Calculated properties

Ca3CdO4 [Pmmn] by Boltzmann equation in r2SCAN → off-diagonal fraction κ<sub>OD</sub>/κ<sub>L</sub> at 300 K (BTE, r2SCAN) 2.36 %, ratio of maximum to minimum directional lattice thermal conductivity at 300 K from the Boltzmann transport equation with the r2SCAN functional 2.77, lattice thermal conductivity along the least conductive direction at 300 K (BTE, r2SCAN) 8.89 W/m-K, mean ratio of phonon line width to phonon frequency at 300 K (DFT-BTE, r2SCAN) 1.89 %, average lattice thermal conductivity at 300 K from the Boltzmann transport equation with r2SCAN 14.56 W/m-K
A15 V<sub>3</sub>Co by r²SCAN → current spin polarization P (majority minus minority) 0.00 %, ω<sub>p</sub>,min over all directions 3.56 eV, highest Drude plasma frequency along any direction 3.56 eV, ρλ 14.0 10⁻¹⁶ Ω m², (ρλ)_min (best transport axis) 14.0 10⁻¹⁶ Ω m², resistivity times electron mean free path along the axis where the product is largest 14.0 10⁻¹⁶ Ω m²
Fe<sub>13</sub>Co<sub>2</sub> [C2/m] by r²SCAN → net spin moment 2.5 μB per atom
CdBeSe<sub>2</sub> [Pna2<sub>1</sub>] by an independent-particle absorption spectrum (r2SCAN, shifted to HSE06's gap) → Abbe's number 12.5, long-wavelength birefringence in the independent-particle approximation 0.055, polarization anisotropy of the absorption onset 0.11 eV, zero-frequency IPA refractive index n(0) 2.43, ion-clamped dielectric constant within the independent-particle approximation (IPA) 5.93, calculated energy of the absorption threshold above the fundamental gap 0.07 eV
Y<sub>2</sub>Te<sub>4</sub>O<sub>11</sub> [C2/c] by PBE0 → static dielectric constant ε<sub>0</sub> 22
Ca(OH)Cl [P6<sub>3</sub>mc] by HSE06+D3 → net spin moment 0.0 μB per atom
BaCd [Pm-3m] by r²SCAN → volume per atom 38 Å³ per atom
Sr<sub>4</sub>Nb<sub>3</sub>O<sub>10</sub> [I4/mmm] by r²SCAN → 633 nm reflectivity contrast between light polarizations 31 points, mean imaginary relative permittivity ε″ due to interband transitions in the 800–2500 nm range 9.3, volume-normalized absorption cross-section of a small spherical particle in water, averaged over λ = 700–1350 nm 51.0 μm² per μm³, volume-normalized absorption cross-section of a small spherical particle in water, averaged over λ = 400–700 nm 6.5 μm² per μm³
Cu<sub>2</sub>ZnGeTe<sub>2</sub>S<sub>2</sub> [P2<sub>1</sub>2<sub>1</sub>2] by r2SCAN+rVV10 → calculated Kane energy parameter of the lowest vertical band-to-band transition 0.96 eV
corundum-type In<sub>2</sub>O<sub>3</sub> [R-3c] by r2SCAN+rVV10 → volume per atom 13 Å³ per atom [expt.: volume = 12.61 Å³/atom (diffraction)]
LaGaSe<sub>2</sub> [R-3m] by HSE06 → calculated energy gap 1.5 eV
Zn2BeO3 [Imm2] by r²SCAN → volume per atom 10 Å³ per atom